Within PBEsol, the Ti-Cu compound TiCu in #166 (same cell size and shape as TiAl) is found to have a ⟨d_NN⟩ of 2.844 Å and an average Cu-site bond length (12 nearest neighbors) of 2.846 Å.

Within PBEsol, MgO (magnesium oxide) (at a pressure of 3 GPa) is found to have a calculated band-gap energy of 4.9 eV. In experiments on MgO (Fm-3m) at ambient pressure, the band gap is 7.8 eV.

Within AM05, SnSi4C5 in #82 is found to have a hole eff. mass (directional harmonic avg.) of 0.478 m_0.

Ni2SiGe in #26 was studied in PBE, where its average DOS within approximately ±0.2 eV of the Fermi level equals 0.276 states/eV per atom.